DFT results

r2SCAN+U predicts that CrVWO6 (P42nm) has a largest local moment of 2.42 μB, a volume magnetization μ_0M of 0.00 T and a lowest energy among non-FM spin configurations, referenced to FM of -5.9 meV per magnetic atom.
G0W0@r2SCAN predicts that MnSb2O6 (P-31m) (start: r²SCAN) has a QP gap E_g from r2SCAN-based G0W0 of 3.26 eV, a spin-conserving E_g^dir (G0W0/r²SCAN) of 3.26 eV, a CBM exchange splitting ΔE_ex (G₀W₀/r²SCAN) of 0.00 eV and a quasiparticle spin splitting of the VB edge in r²SCAN-based G_0W_0 of 0.00 eV. Experimentally, MnSb2O6 (P321) has a band gap of 1.78 eV (nanostructure, photoacoustic spectroscopy).
r2SCAN+U predicts that iron palladium fluoride (FePdF5) (C2221, #20) has a volume magnetization μ_0M of 0.00 T.
PBE gives MoOsB (Pnma) a theoretical density of 13.61 g/cm3, an energy relative to competing phases of 250 meV atom⁻¹, a cohesive energy E_c of 7.08 eV atom⁻¹ and a DOS at the Fermi level of 0.77 per eV per atom.
r2SCAN+rVV10 predicts that tantalum tungsten sulfide (TaWS4) (Pm, #6) has a ΔE_f of -1.05 eV atom⁻¹.
PBE gives rubidium indium telluride (RbInTe2) (I4/mcm, #140) a ΔE_f of -0.71 eV atom⁻¹.
PBE gives intermetallic Sm2Ni3Zn (R-3m, #166) (remark: 4f moments left out) a total magnetic moment per atom of 0.00 Bohr magnetons per atom.
r²SCAN gives Pd5O2F6 (P-42m, #111) a ΔE_f of -1.05 eV atom⁻¹.
r2SCAN+rVV10 predicts that BiGeTaO6 (Pc) has a calculated band-gap energy of 3.38 eV.
r²SCAN gives intermetallic TiCoRhSn (F-43m, #216) a largest local moment of 1.65 μB, a volume magnetization μ_0M of 0.39 T, an unsigned degree of spin polarisation at E_F of 100 % and a lowest energy among non-FM spin configurations, referenced to FM of 25.4 meV per magnetic atom.
HSE06 predicts that Hg3S2Cl2 (C222) has a calculated minimum direct band gap of 3.29 eV. In experiments on Hg3S2Cl2 (Pm-3n), the band gap is 2.56 eV (powder, 295 K, diffuse reflectance).
r²SCAN predicts that bismuth platinum telluride (BiPtTe) (P3m1, #156) has a total magnetic moment per atom of 0.00 Bohr magnetons per atom.
r2SCAN+rVV10 predicts that chromium vanadium iodide (CrV2I6) (C2/m, #12) has a theoretical density of 5.24 g/cm3, an energy relative to competing phases of 10 meV atom⁻¹ and a cohesive energy E_c of 3.24 eV atom⁻¹.
PBE predicts that Ti2CS MAX phase has a K_0 of 180 GPa. As measured, it has a bulk modulus of 191 GPa (powder, 298 K, high-pressure XRD).
r2SCAN+U+rVV10 predicts that manganese scandium aluminum oxide (MnScAlO4) (R3m, #160) has a calculated band-gap energy of 2.93 eV.
r2SCAN0 predicts that cesium calcium fluoride (Cs2CaF4) (I4/mmm, #139) has a calculated band-gap energy of 9.44 eV.
r2SCAN+rVV10 gives AlCa2SbN4 (I-4, #82) a volume of 14.0 Å³/atom.
r²SCAN predicts that lanthanum tungsten molybdenum nitride (LaWMo3N5) (P4mm, #99) has a volume of 12.4 Å³/atom.
r²SCAN predicts that Cs2ReO2F4 (C2/m) (remark: the magnetic order is undecided) has a largest local moment of 0.43 μB, a volume magnetization μ_0M of 0.07 T and a lowest energy among non-FM spin configurations, referenced to FM of 0.0 meV per magnetic atom.
r²SCAN gives double perovskite RuYbBa2O6 a calculated minimum direct band gap of 0.65 eV.
r²SCAN predicts that lanthanum manganese aluminum germanide (La2Mn2AlGe3) (I-4m2, #119) has a total magnetic moment per atom of 0.00 Bohr magnetons per atom.
HSE06 predicts that RbAuCl3 (I4/mmm) has a calculated minimum direct band gap of 0.84 eV.
HSE06 predicts that rubidium lithium silver oxide (Rb4LiAgO4) (C2/m, #12) has a calculated minimum direct band gap of 3.17 eV and a theoretical density of 4.81 g/cm3.
r2SCAN+U predicts that silver molybdenum fluoride (AgMoF4) (I41md, #109) has a ΔE_f of -2.21 eV atom⁻¹.
HSE06 predicts that silver copper manganese oxide (AgCuMnO4) (P2/m, #10) has a bandgap calculated with the HSE06 hybrid functional of 0.00 eV.
r²SCAN gives potassium copper gallium fluoride (KCuGaF6) (P-421m, #113) a largest local moment of 0.72 μB, a volume magnetization μ_0M of 0.00 T and a lowest energy among non-FM spin configurations, referenced to FM of -118.2 meV per magnetic atom.
r²SCAN gives KBaPdAs (Pnma) a ΔE_f of -0.82 eV atom⁻¹.
PBE gives rhenium osmium boride (ReOsB6) (Imm2, #44) a total magnetic moment per atom of 0.00 Bohr magnetons per atom.
HSE06 predicts that Zr5O8Se2 (I-4m2, #119) has a calculated band-gap energy of 2.26 eV.
r²SCAN predicts that strontium osmium silicide (Sr2Os3Si3) (P4/nmm, #129) has a theoretical density of 8.28 g/cm3, an energy relative to competing phases of -137 meV atom⁻¹, a cohesive energy E_c of 5.75 eV atom⁻¹ and a DOS at the Fermi level of 0.42 per eV per atom.
r²SCAN gives lithium aluminum fluoride (LiAlF4) (P2/c, #13) a theoretical density of 3.15 g/cm3, an energy relative to competing phases of 22 meV atom⁻¹ and a cohesive energy E_c of 5.08 eV atom⁻¹.
r2SCAN+U gives BiCrTeO6 (P-31c) a ΔE_f of -1.65 eV atom⁻¹.